Within PBEsol, Hf4CoPd5Sn4 (space group P-42m) is found to have a volume of 18.5 Å3/atom. Within r2SCAN, InMoN2 (space group C2/m) (NSP calculation) is found to have a volume of 12.7 Å3/atom. Mg2InC (space group C2/m) was studied in r2SCAN, where its volume equals 17.6 Å3/atom. AuTiSe4 (space group C2/m) (NSP calculation) was studied in r²SCAN+rVV10, where its volume equals 22.1 Å3/atom. Li4V3Mo5N12 (space group P321) was studied in r2SCAN, where its volume equals 9.1 Å3/atom. Within r²SCAN+D4, ZnSbSe (space group R3m) is found to have a volume of 26.1 Å3/atom. Pd5As3 (space group Amm2) was studied in r²SCAN+rVV10, where its volume equals 16.1 Å3/atom. Within r2SCAN, Nb3SiC (space group Cmcm) is found to have a volume of 14.4 Å3/atom. Within r2SCAN, Cs3MgInSn3 (space group P21/m) (no spin) is found to have a volume of 46.7 Å3/atom. Within r2SCAN, rock salt strontium selenide is found to have a volume of 30.9 Å3/atom. In the lab, it shows a volume of 30.23 Å³/atom (diffraction). Within r2SCAN, Pu5AgHg2 (space group Cmcm) is found to have a volume of 27.4 Å3/atom. Within r2SCAN, Pt4Ge5 (space group Pnma) is found to have a volume of 17.2 Å3/atom. AuGeNbO5 (space group P-3) was studied in r2SCAN, where its volume equals 12.0 Å3/atom. Within r2SCAN, Na2Ti5Se8 (space group C2/m) is found to have a volume of 21.0 Å3/atom. NbP (niobium phosphide) (space group P63/mmc) was studied in r²SCAN+rVV10, where its volume equals 16.1 Å3/atom. Within r²SCAN+rVV10, PdIn2GeTe5 (space group P-3m1) is found to have a volume of 29.8 Å3/atom. Within r2SCAN, SrRu2Te5 (space group P21/c) is found to have a volume of 27.0 Å3/atom. BF3 (boron trifluoride) (space group P41212) was studied in r²SCAN+rVV10, where its volume equals 12.6 Å3/atom. Measurements on BF3 (P-1) find a volume of 14.54 Å³/atom (diffraction). Within r²SCAN+rVV10, NiAu2As2 (space group P21/c) is found to have a volume of 18.0 Å3/atom. SiAs2Se5 (space group P-1) was studied in r²SCAN+rVV10, where its volume equals 28.7 Å3/atom. Within r²SCAN+rVV10, MgBeSe2 (space group Pmn21) is found to have a volume of 18.9 Å3/atom. ordered InTe0.5S2.5 (space group P-1) was studied in r²SCAN+rVV10, where its volume equals 26.3 Å3/atom. HfRuTaO7 (space group P21/c) was studied in r²SCAN+rVV10, where its volume equals 11.7 Å3/atom. LaSbS4 (space group P-1) (no spin) was studied in r²SCAN+rVV10, where its volume equals 24.0 Å3/atom.